First-principles data

| compound | space group | case | theory | result | expt. |
|---|---|---|---|---|---|
| hexagonal LiTaW$_3$Te$_2$S$_6$ | P6$_3$/mmc, hexagonal | - | r2SCAN | volumetric mass density 7.66 g/cm^3; formation energy with respect to competing phases 20 meV atom⁻¹; cohesive energy 5.16 eV per atom | - |
| tetragonal Sn$_5$Ge | P4$_2$/n, tetragonal | - | HSE06 | theoretical smallest direct band-gap energy E$_g$,dir 0.16 eV; theoretical energy gap including spin-orbit interaction 0.00 eV | - |
| Pt13Ag2Au3B2 | P31m | - | r2SCAN | bulk elastic modulus 217 GPa | - |
| MgSc2HfTe6 | Fdd2 | - | r2SCAN+rVV10 | bulk elastic modulus 42 GPa | - |
| tetragonal Ni$_3$Ir$_2$P$_3$ | I4/mmm, tetragonal | - | r2SCAN | E$_f$ -0.48 eV per atom | - |
| orthorhombic PtTiCl$_6$ | Fdd2, orthorhombic | - | r2SCAN+U | bulk elastic modulus 5 GPa | - |
| tetragonal NiZnAs | P$\bar{4}$2m, tetragonal | (101) facet, spin-unpolarized | r2SCAN | surface energy γ 0.83 J/m² | - |
| trigonal Cu$_9$Pb$_2$Sn$_8$ | P$\bar{3}$m1, trigonal | - | r2SCAN | volumetric mass density 8.57 g/cm^3; formation energy with respect to competing phases 41 meV atom⁻¹; cohesive energy 3.47 eV per atom; D(E$_F$) 0.32 per eV per atom | - |
| orthorhombic LaInN$_2$ | Pna2$_1$, orthorhombic | - | QSGW | theoretical energy band gap 2.87 eV | - |
| SrO2 | I4/mmm | - | HSE06 | atomic volume 14.0 Å³ per atom | volume = 13.76 Å³/atom (diffraction) |
| Cu2InAlSeS3 | P1 | - | r2SCAN+rVV10 | E$_f$ -0.76 eV per atom | - |
| rhombohedral ScInAl$_2$O$_6$ | R3, rhombohedral | - | r2SCAN | E$_f$ -3.02 eV per atom | - |
| Ba2RhH6 | Fm-3m | (110) surface | r2SCAN | surface energy γ 0.62 J/m² | - |
| orthorhombic Ru$_4$Ga$_3$Ge | Pmmm, orthorhombic | - | r2SCAN | bulk elastic modulus 226 GPa | - |
| CaNd3Ta2N6 | C2/m | - | r2SCAN | volumetric mass density 9.24 g/cm^3; formation energy with respect to competing phases 91 meV atom⁻¹; D(E$_F$) 0.29 per eV per atom | - |
| NaRuO3 | R-3 | - | r2SCAN | net magnetic moment μ 0.00 μ_B/atom | - |
| orthorhombic gallium(III) telluride | Imm2, orthorhombic | - | r2SCAN with spin-orbit coupling | VB-edge spin splitting Δ$_v$ from r2SCAN 0.000 meV; linear spin-splitting coefficient at the valence band maximum (r2SCAN) 0.20 eV Å; r2SCAN Rashba fraction of the VBM spin texture 30 %; fraction of the valence-band-edge spin texture along a single axis (r2SCAN) 96 %; overall uniaxial spin fraction at the valence band maximum in r²SCAN 96 % | - |
| 2H-Ge$_{0.5}$Si$_{0.5}$ | - | (10$\bar{1}$0) facet | r2SCAN+rVV10 | surface energy γ 1.28 J/m² | - |
| orthorhombic CsRbBa$_3$IrTa$_3$O$_{13}$ | Cmcm, orthorhombic | - | r2SCAN+rVV10 | area-weighted mean surface energy from the Wulff construction 0.51 J/m²; largest {hkl} Wulff area fraction 74 %; flatness of the Wulff polyhedron 5.35; Wulff shape elongation 1; energy of formation of a 5 nm nanocrystal -2.806 eV per atom | - |
| hexagonal NaTa$_3$N$_4$ | P6$_3$/mmc, hexagonal | - | r2SCAN+rVV10 | atomic volume 11.1 Å³ per atom | - |
| triclinic KSe$_4$S$_5$ | P$\bar{1}$, triclinic | - | r2SCAN+rVV10 | net magnetic moment μ 0.00 μ_B/atom | - |
| Ca16YCu31O64 | P-1 | - | r2SCAN+U, from the elastic constants | v$_L$ (polycrystal) 6.39 km s⁻¹; transverse elastic wave velocity v$_t$ of the polycrystalline material 3.40 km s⁻¹; Θ$_D$ (elastic) 497 K | - |
| rhombohedral CoNi$_4$Cu$_{11}$ | R3m, rhombohedral | (0001) facet, slab: large | r2SCAN | H adsorption energy (r2SCAN) -0.43 eV; S adsorption energy (r2SCAN) -1.39 eV; r2SCAN adsorption energy of H relative to that of S 0.97 eV | - |
| monoclinic Mg$_{63}$Zn$_8$GeN$_{48}$ | Cm, monoclinic | - | r2SCAN | volumetric mass density 3.11 g/cm^3; formation energy with respect to competing phases 79 meV atom⁻¹; cohesive energy 3.70 eV per atom | - |
| HgBe7Te8 | C2 | - | r2SCAN+rVV10 | E$_f$ -0.40 eV per atom | - |
| hexagonal FrRbS | P$\bar{6}$2m, hexagonal | - | HSE06 | theoretical smallest direct band-gap energy E$_g$,dir 2.51 eV; theoretical energy gap including spin-orbit interaction 2.48 eV | - |
| orthorhombic CsHf$_2$B$_6$ | Pbcm, orthorhombic | (100) facet | r2SCAN | surface energy γ 0.07 J/m² | - |
| triclinic Co$_4$(H$_2$PO$_3$)(H$_3$PO$_2$)(H$_2$PO$_2$)$_2$Cl$_5$·3H$_2$O | P1, triclinic | - | r2SCAN+U+rVV10 | elastic shear modulus 14 GPa; Young modulus 36 GPa | - |
| rhombohedral Sr$_4$SnO$_6$ | R$\bar{3}$c, rhombohedral | - | evGW0 | theoretical energy band gap 5.55 eV | - |
| tetragonal Ti$_2$TaNbC$_4$ | I$\bar{4}$m2, tetragonal | - | PBEsol | bulk elastic modulus 302 GPa | - |
| HfGeTe4 | Cmc21 | - | HSE06 | theoretical smallest direct band-gap energy E$_g$,dir 0.87 eV; theoretical energy gap including spin-orbit interaction 0.65 eV | band gap = 0.6 eV (UV-vis-NIR absorption) |
| rhombohedral Sr$_6$Mg$_2$Sb$_2$Te$_5$ | R$\bar{3}$m, rhombohedral | neutral Te monovacancy, in the tellurium-rich limit | r2SCAN+rVV10 | defect formation enthalpy ΔH$_f$ 4.68 eV | - |